Calculated properties

Crystal  Space group  Case  Functional  Remark  Result  measured
LaVI₅O₁₆  No. 14  -  PBE0  -  V spin magnetic moment ms 0.71 μ_B  -
ThSi₂  No. 191  -  DFT-HSE06  -  lattice parameter a 4.105 Å; cell length c 4.158 Å  a = 4.136, c = 4.126 Å (AlB2 type, low-temperature form)
CsYZnSe₃  No. 63  -  HSE06+D3  -  enthalpy of formation -1.66 eV per atom  -
CuFeS₂  No. 122  -  RPBE  without LO-TO splitting  highest phonon wavenumber at q = 0 (without LO–TO splitting) 336 1/cm  -
delafossite LaCuO₂  -  -  BEEF-vdW  -  lattice parameter a 3.876 Å; cell length c 17.219 Å  a = 3.833, c = 17.092 Å (delafossite)
monoclinic GaTe  C2/m  -  PBE0  -  mean atomic volume 33.3 Å³/atom  volume = 29.94 Å³/atom (diffraction)
L21 Cu₂MnAl  -  -  r2SCAN+D4  -  Mn spin magnetic moment ms 3.70 μ_B  ordered moment = 3.7 μB (for Mn, 77 K, neutron diffraction)
chalcopyrite CdSnP₂  No. 122  -  r2SCANh  -  ΘD 295 K  Debye temperature = 264 K (chalcopyrite)
KEuSiS₄  No. 4  -  DFT-PBE  -  Eu spin magnetic moment ms 6.37 μ_B  -
rocksalt ZrN  No. 225  -  DFT-PBE  -  mean atomic volume 12.1 Å³/atom  volume = 11.99 Å³/atom (diffraction)
beta-MnS  F-43m  -  r2SCANh  -  zone-center TO phonon frequency 283 1/cm  -
α-MnMoO₄  -  -  r2SCAN+U  -  Mn spin magnetic moment ms 4.16 μ_B  -
B27 FeB  -  -  LAK  -  mean atomic volume 8.8 Å³/atom  volume = 8.23 Å³/atom (300 K, diffraction)
BaGa₂Si₂O₈  No. 15  -  revPBE  -  enthalpy of formation -2.41 eV per atom  -
La2S3  Pnma  -  r2SCAN0  -  lattice parameter a 7.616 Å; b 4.152 Å; cell length c 15.913 Å  a = 7.66, b = 4.22, c = 15.95 Å (diffraction, on the paper's own axes)
PbFeO(BO₃)  No. 62  -  HSE06+D3  -  enthalpy of formation -1.88 eV per atom  -
hexagonal Sc₃In  -  -  DFT-r2SCAN  -  lattice parameter a 6.402 Å; cell length c 5.215 Å  a = 6.421 Å (Ni3Sn type)
RbFeMo2O8  P-3m1  -  RPBE  -  lattice parameter a 5.803 Å; cell length c 8.376 Å  a = 5.69, c = 7.48 Å
ScNi₂  No. 227  -  RPBE  -  net magnetization 0.00 μB/atom  -
zincblende CdTe  No. 216  -  DFT-r2SCAN  -  enthalpy of formation -0.57 eV per atom  formation enthalpy = -22.1 kcal/mol (zincblende)
CsMnBr3  P63/mmc  -  rVV10  -  Mn spin magnetic moment ms 4.34 μ_B  ordered moment = 3.3 μB (for Mn, neutron diffraction)
hexagonal Pr₂O₃  -  -  PBE0  4f levels left out  calculated band-gap energy 5.92 eV  band gap = 3.8 eV (hexagonal)
rocksalt EuSe  -  -  PBE+D3  -  B0 49 GPa  bulk modulus = 53 GPa (cubic)
Cs₂ZnGe₃S₈  No. 14  -  rVV10  it relaxed far from the starting structure  lattice parameter a 7.315 Å; b 17.191 Å; cell length c 14.906 Å; β 124.97 °  -
sylvanite (AgAuTe₄)  -  -  vdW-DF3-opt2  -  B0 38 GPa  bulk modulus = 41.1 GPa (low-pressure monoclinic P2/c, single crystal, 300 K, high-pressure XRD)
C14 ZrAl₂  No. 194  -  r2SCAN+rVV10  -  enthalpy of formation -0.61 eV per atom  formation enthalpy = -162 kJ/mol (Knudsen effusion)
Cs₂HgSn₃Se₈  No. 19  r2SCAN+rVV10 optimized structure  G0W0@r2SCAN, plus r2SCAN's shift by spin-orbit coupling  -  calculated direct band gap 2.19 eV  band gap = 1.96 eV (orthorhombic)
CsCl-type LuPd  No. 221  -  revPBE+D3  -  enthalpy of formation -0.88 eV per atom  -
scheelite-type PbWO₄  No. 88  -  r2SCANh  -  G_iso 27.0 GPa; E_iso 72.5 GPa; Poisson coefficient ν in the isotropic approximation 0.343; elastic constant C11 116 GPa; elastic constant C12 72.1 GPa; elastic constant C13 54.9 GPa  -
EuSe₂  No. 140  -  DFT (LDA)  -  Eu spin magnetic moment ms 6.64 μ_B  -
RbY(TeO3)2  Pnma  -  PBE0  -  mean atomic volume 18.9 Å³/atom  volume = 17.90 Å³/atom (298 K, diffraction)
A-type Ce₂O₃  -  r2SCAN+U relaxed structure  G0W0@r2SCAN+U  -  calculated direct band gap 1.99 eV  band gap = 2.4 eV